W₂IrPt [No. 47]
functional: hybrid DFT (HSE06)
calculated E_gap: 0.00 eV

V6PdPt [Pm-3]
functional: DFT (PBEsol)
remark: without LO-TO splitting
highest phonon wavenumber at q = 0 (without LO–TO splitting): 286 1/cm

Ga₄AlAs₅ [No. 82]
functional: DFT (PBEsol)
remark: without LO-TO splitting
highest phonon wavenumber at q = 0 (without LO–TO splitting): 345 1/cm

ScCrC₂ [No. 129]
functional: DFT (PBEsol)
compression modulus: 209 GPa

Ti₂PdAgGa₄ [No. 38]
functional: DFT (r2SCAN)
volume per atom: 16.2 Å³ per atom

Na2LuScTe4 [P2/m]
functional: DFT (PBEsol)
remark: doubtful
CBM effective mass: 0.52 m_0

IrNi6Cu [P4/mmm]
functional: SevenNet-0 (machine-learned potential)
lowest q = 0 optical phonon frequency ν_opt (minus sign if imaginary): 113.3 1/cm

Pd₂MnGa [No. 225], at 20 GPa
functional: optB86b-vdW
magnetic moment per atom: 1.00 Bohr magnetons per atom

TaRu₂CrN₄ [No. 160]
functional: PET-OMat-S (machine-learned potential)
lowest q = 0 optical phonon frequency ν_opt (minus sign if imaginary): -47.57 1/cm

KHCl₂ [No. 140]
functional: DFT (LDA)
remark: without LO-TO splitting
highest phonon wavenumber at q = 0 (without LO–TO splitting): 1275 1/cm

Fe₃GaAl₂ [No. 123]
functional: DFT (LDA)
compression modulus: 207 GPa

Co₂Pt₇ [No. 69]
functional: PBEsol+SOC
magnetic moment per atom: 0.65 Bohr magnetons per atom

Ba₃Ag₃AuIn₂ [No. 8]
functional: hybrid DFT (HSE06)
average DOS within approximately ±0.2 eV of the Fermi level: 0.501 states/eV per atom

V2AlC MAX phase [P63/mmc]
functional: SCAN
average DOS within approximately ±0.2 eV of the Fermi level: 0.540 states/eV per atom

Nb₄VRh₅ [No. 123], -0.75% biaxial strain in the (001) plane
functional: PET-OMat-S (machine-learned potential)
volume per atom: 15.4 Å³ per atom

Ba2Al2O5 [Immm]
functional: DFT (r2SCAN)
remark: doubtful
hole eff. mass (directional harmonic avg.): 2.021 m_0

Zr5In [Cmmm]
functional: DFT (r2SCAN)
volume per atom: 22.8 Å³ per atom

SnWS₂Se₂ [No. 12]
functional: DFT (LDA)
average DOS within approximately ±0.2 eV of the Fermi level: 0.437 states/eV per atom

PbSnO3 [I4/mcm]
functional: hybrid DFT (HSE06)
volume per atom: 13.4 Å³ per atom
experiment: PbSnO3 (Fd-3m): volume = 15.39 Å³/atom (diffraction)

VHg [P21/m]
functional: DFT (PBEsol)
volume per atom: 17.2 Å³ per atom

Sc₃Hf₂N₄ [No. 166], +1% uniaxial strain along [0001]
functional: optB88-vdW
average DOS within approximately ±0.2 eV of the Fermi level: 0.332 states/eV per atom

PbSnMgTe3 [C2/m], C2 order with 57% unlike pairs
functional: mBJ
remark: doubtful: a label or description may not fit the structure that was computed
median optical transition energy E_med: 2.623 eV

HfTiCu [No. 129], -1.5% biaxial strain in the (110) plane
functional: DFT (PBEsol)
average DOS within approximately ±0.2 eV of the Fermi level: 0.624 states/eV per atom
strain-induced change in total energy: 4.739 meV/atom
average in-plane stress (tensile positive): -3.046 GPa

Al8As3Sb5 [R3m], at 2 GPa
functional: DFT (r2SCAN)
CBM effective mass: 0.20 m_0